Calculated properties

Calculations on huntite-type TbGa3B4O12 with r2SCAN (remark: 4f moments left out) yield a net magnetic moment μ of 0.00 μB/atom.
With MS2, we obtain for the H_i defect in hexagonal GaAg2 (P-62m) a change in total magnetic moment of the cell on adding one H atom of 0.00 Bohr magnetons.
With PBEsol, we obtain for tetragonal ordered In0.5Al0.5Bi (I-42d) a ρ_calc of 6.68 g cm⁻³, a formation energy with respect to competing phases of 78 meV/atom and a Fermi-level density of states of 0.01 per eV per atom.
Calculations on Ca4Al2Si2O11 (C2) with an optimally tuned hybrid (PBE-based) yield an offset of the lowest direct gap above the band gap, calculated with the optimally tuned hybrid of 0.00 eV, a tuned short-range Fock exchange fraction α of 32.6 % and a second central moment of the Wannier function used in the tuning procedure of 1.06 Å².
Calculations on B3 ZnO with derived from HSE06, and from the study of doping limits (r²SCAN, against HSE06's band edges) yield an energy span from the hole-doping limit to the electron-doping limit of 4.46 eV.
With an optimally tuned hybrid with spin-orbit coupling, we obtain for CuGaTeSe (I212121) a theoretical bandgap energy of 1.15 eV. Experiment gives CuGaTeSe (I-42d) a band gap of 1.5 eV (film, optical transmittance and reflectance).
Calculations on Cu2ZrSn (P63/mmc) with PBEsol yield a net magnetic moment μ of 0.00 μB/atom.
Calculations on orthorhombic GaNb3Si(210) (Cmmm) with r2SCAN yield a WF of 4.27 eV.
With r2SCAN, we obtain for Nd2MgTiO6 (P21/c) a bulk modulus B0 of 167 GPa.
Calculations on trigonal GaLaTeO6 (P-31c) with r2SCAN yield a modulus of rigidity (G) of 60 GPa and an elastic modulus (E) of 158 GPa.
With r²SCAN+rVV10, we obtain for monoclinic AsS2(11-2) (C2) (remark: may be polar) a surface energy γ of 0.45 J/m^2.
Calculations on Sr2MgP2 (Cmc21) with r²SCAN+rVV10 yield a formation energy per atom of -1.24 eV per atom.
Calculations on triclinic MoLiS2 (P-1) with r²SCAN+rVV10 yield a net magnetic moment μ of 0.00 μB/atom.
Calculations on perovskite LuNdO3 with HSE06 (remark: 4f levels left out) yield a theoretical bandgap energy of 6.16 eV.
Calculations on Ag2MgSnTe4 (I-4) with r²SCAN+rVV10 yield a bulk modulus B0 of 43 GPa.
With r2SCAN, we obtain for orthorhombic WVZr (Imma) a modulus of rigidity (G) of 49 GPa and an elastic modulus (E) of 135 GPa.
Calculations on Lu2O3 (Ia-3) with r²SCAN+rVV10 yield a bulk modulus B0 of 167 GPa. In the lab, it shows a bulk modulus of 161 GPa (powder, sonic resonance).
Calculations on the (111) surface of Li2InBi (Fm-3m) with r²SCAN+rVV10 yield a surface energy γ of 0.56 J/m^2.
With r2SCAN, we obtain for monoclinic Zn7La8GeC8 (Cm) a bulk modulus B0 of 69 GPa.
With r²SCAN+rVV10, we obtain for orthorhombic K2SiAs2 (Ibam) a ρ_calc of 2.94 g cm⁻³, a formation energy with respect to competing phases of -87 meV/atom and a cohesive energy per atom of 3.14 eV per atom.
Calculations on tetragonal AlY4Se2 (I4/mmm) with r2SCAN yield a ρ_calc of 4.92 g cm⁻³, a formation energy with respect to competing phases of 98 meV/atom, a cohesive energy per atom of 4.81 eV per atom and a Fermi-level density of states of 0.23 per eV per atom.
With r²SCAN+U, we obtain for triclinic Mg2Fe2Ti2VO24P5(2-11) (P1) a surface energy γ of 0.66 J/m^2.
Calculations on MgNi (Pm-3m) with r2SCAN yield a modulus of rigidity (G) of 52 GPa and an elastic modulus (E) of 132 GPa.
With r2SCAN, we obtain for trigonal Hf6CN2(001) (P-31m) a surface energy γ of 2.18 J/m^2.
With HSE06, we obtain for orthorhombic MgB4 (Pnma) a theoretical minimum vertical gap between the valence and conduction bands of 1.11 eV.
With HSE06, we obtain for triclinic Ag23KS8F8 (P1) a theoretical minimum vertical gap between the valence and conduction bands of 1.25 eV.
Calculations on cubic GaScCa3Si3O12 (Ia-3) with r²SCAN+U yield a modulus of rigidity (G) of 87 GPa and an elastic modulus (E) of 219 GPa.
With r2SCAN, we obtain for tetragonal Zn8Ni4Ho(110) (I4/mmm) (ISPIN = 1) a surface energy γ of 1.49 J/m^2.
With r2SCAN, we obtain for Ruddlesden–Popper Zr2Ba3O7(001) a surface energy γ of 0.59 J/m^2.
Calculations on orthorhombic In2BaTe2Se2 (Cccm) with r2SCAN yield a formation energy per atom of -1.11 eV per atom.
With HSE06+D3, we obtain for tetragonal SnIn2Se (I-42d) a theoretical minimum vertical gap between the valence and conduction bands of 0.30 eV, a theoretical electronic band gap Eg with SOC included of 0.21 eV, a ρ_calc of 5.62 g cm⁻³ and a formation energy with respect to competing phases of 91 meV/atom.
Calculations on α-PbO (P4/nmm) with HSE06+D3 yield a theoretical bandgap energy of 1.76 eV. Experimentally, it has a band gap of 1.94 eV (300 K, optical absorption).